## In3AlN4 (Pm)
GFN1-xTB (tight binding) results
cell volume per atom: 16.0 A^3/atom

## In2AlSb3 (I-4m2)
DFT-PBEsol results
cell volume per atom: 32.7 A^3/atom

## Ge4S2TeSe (Pm)
DFT (LDA) results
cell volume per atom: 21.8 A^3/atom

## Hg2GeO4 (Fddd)
PET-OMat-S+D3(BJ) (machine-learned potential) results
cell volume per atom: 15.0 A^3/atom
experiment: volume 14.35 Å³/atom (diffraction)

## Bi2Se3 (bismuth selenide) (C2/m)
r²SCAN+D4 results
cell volume per atom: 29.3 A^3/atom
experiment: Bi2Se3 (R-3m): volume 28.38 Å³/atom (diffraction)

## rock-salt TiN (Fm-3m)
DFT (LDA) results
cell volume per atom: 9.1 A^3/atom
experiment: volume 9.49 Å³/atom (diffraction)

## PbCl2-type barium fluoride
SevenNet-0 (machine-learned potential) results
cell volume per atom: 18.9 A^3/atom
experiment: BaF2 (Fm-3m): volume 19.86 Å³/atom (diffraction)

## wolframite-type scandium tantalate
RPBE results
cell volume per atom: 12.2 A^3/atom

## KAgCu6O4 (R-3m)
DFT-PBE results
cell volume per atom: 16.3 A^3/atom

## SrAg2Si2 (I4/mmm)
DFT (LDA) results
cell volume per atom: 19.0 A^3/atom
experiment: volume 20.11 Å³/atom (diffraction)

## Mg2AsBr (R-3m)
SevenNet-0 (machine-learned potential) results
cell volume per atom: 23.1 A^3/atom

## SiH (P-3m1)
r²SCAN+rVV10 results
cell volume per atom: 16.0 A^3/atom
experiment: volume 17.15 Å³/atom (diffraction)

## TaNbBr5Cl3 (P1)
PBE+D3(BJ) results
cell volume per atom: 27.4 A^3/atom

## Ca3Hg3AsP2 (P-6)
PET-OMAD-S (machine-learned potential) results
cell volume per atom: 22.2 A^3/atom

## TiSiO4 (titanium orthosilicate) (P2/c)
DFT-PBEsol results
cell volume per atom: 9.9 A^3/atom

## AuCuSn2 (Imm2)
DFT-PBEsol results
cell volume per atom: 20.5 A^3/atom

## TiMo3CN (Imm2)
PET-OMAD-S (machine-learned potential) results
cell volume per atom: 11.9 A^3/atom

## WTa (Cmmm)
PET-MAD-S 1.6 (machine-learned potential) results
cell volume per atom: 16.9 A^3/atom

## B-α cesium tin iodide
DFT (r2SCAN) results
cell volume per atom: 48.2 A^3/atom
experiment: CsSnI3 (Pnma): volume 43.59 Å³/atom (300 K, diffraction)

## NbTiO4 (Cmmm)
MACE-MPA-0 (machine-learned potential) results
cell volume per atom: 11.5 A^3/atom

## TaNb2V3N6 (P-6)
DFT-PBEsol results
cell volume per atom: 10.3 A^3/atom

## ZrBr4 (zirconium tetrabromide) (P2/c)
MACE-MPA-0+D3(BJ) (machine-learned potential) results
cell volume per atom: 32.0 A^3/atom

## YScAl4N6 (Cm)
DFT (r2SCAN) results
cell volume per atom: 10.1 A^3/atom

## TiSiN2O (Cc)
MACE-MPA-0 (machine-learned potential) results
cell volume per atom: 14.4 A^3/atom

## HfNbO4 (P-4m2)
RPBE results
cell volume per atom: 11.3 A^3/atom

## PdAu (P4/nmm)
PET-OMAD-S (machine-learned potential) results
cell volume per atom: 15.7 A^3/atom

## LaGeSi (F222)
DFT-PBE results
cell volume per atom: 23.1 A^3/atom

## Sn2PbCdZnSe5 (Cm)
PET-OMat-S (machine-learned potential) results
cell volume per atom: 26.5 A^3/atom

## clausthalite (lead selenide)
DFT-PBEsol results
cell volume per atom: 28.4 A^3/atom
experiment: volume 28.67 Å³/atom (298 K, diffraction)

## AlFe3Co2Ni2 (I4mm)
DFT-PBEsol results
cell volume per atom: 11.1 A^3/atom

## NbAsI (Cm)
MACE-MPA-0 (machine-learned potential) results
cell volume per atom: 28.2 A^3/atom

## wurtzite indium nitride (P63mc)
DFT-PBE results
cell volume per atom: 16.1 A^3/atom
experiment: volume 15.39 Å³/atom (diffraction)